Computed values

formula	symmetry	system	functional	remark	result	measured
Hf4C2AsTe	P-6m2	substitutional nitrogen on the carbon site (N_C), 1 out of 8	HSE06	-	density of states within about 0.4 eV of the Fermi energy 0.207 states/eV per atom	-
Ta5Ti3C8	C222	-	HSE06	-	density of states within about 0.4 eV of the Fermi energy 0.236 states/eV per atom	-
PdSn6Bi2	P31m	neutral vacancy on the bismuth sublattice (V_Bi), 27-atom supercell, referenced to the pure elements	r²SCAN	-	E_form 0.19 eV	-
InSbS3	C2/m	two-dimensional structure, 2L	HISS	-	calculated E_gap 2.07 eV	-
CoPTe	P213	(001) surface, 11.5 Å film	PET-OMat-S (machine-learned potential)	-	surface energy σ 0.74 J m⁻²	-
KPb2C2O6F	P6_3/mmc	two-dimensional structure, 2L	r2SCAN+rVV10	-	calculated E_gap 3.56 eV	bulk KPb2C2O6F (P63/mmc): band gap 3.9 eV (UV-vis absorption edge)
Au2Cu(001) surface	I4/mmm	17.2 Å slab	HSEsol+SOC	doubtful: the k-mesh, or the interpolation on it, may be too coarse	workfunction 5.09 eV	-
Ti5In2Bi	I4/mmm	Tl substituting for In, 1 in 8	r²SCAN	-	a 4.215 Å; unit-cell edge length c 16.93 Å; average distance from the dopant site to its 12 nearest neighbors 3.012 Å; atomic volume change ΔΩ/Ω0 0.196 %	-
Fe2Pt4Ni3	C2/m	-	r²SCAN	-	atomic volume 13.2 Å³/atom	-
Zr5TaZn4	P4/mmm	neutral vacancy on the zinc sublattice (V_Zn) (next to 1 Ta, 5 Zn and 8 Zr), 40-atom supercell, referenced to the pure elements	PBEsol	-	E_form 1.76 eV	-
ScAgSnS3(010) surface	Cmcm	13.7 Å slab	HISS	-	calculated E_gap 1.72 eV	-
U2N2Te	I4/mmm	(101) surface, 11.0 Å film	BLYP	-	density of states within about 0.2 eV of the Fermi energy 1.382 states/eV per atom; near-EF spin polarization 99.43 %; largest local magnetic moment (spin contribution) 1.980 μ_B	-
Sc3MnS6	R3	substitutional lead on the scandium site (Pb_Sc) (site 1 of 3), 1 out of 9	PBEsol	-	density of states within about 0.4 eV of the Fermi energy 0.295 states/eV per atom; near-EF spin polarization 43.96 %; net spin magnetization integrated over the cell 11 μ_B; largest local magnetic moment (spin contribution) 3.727 μ_B	-
FeAlGe	I4mm	neutral Al-on-Fe antisite, 27-atom cell	PBEsol+DMFT	-	largest screened d-shell local moment in the paramagnetic phase 0.722 μ_B; largest instantaneous d-shell moment m_inst 1.779 μ_B	-
HfZrS3Te	Pm	sheet, 1 layer	r2SCAN+D3(BJ)	-	cleavage energy 0.29 J m⁻²	-
LiRuO3	P21/m	(001) surface, 7.1 Å film	PBEsol+DMFT	-	largest screened d-shell local moment in the paramagnetic phase 1.010 μ_B; largest instantaneous d-shell moment m_inst 1.874 μ_B	-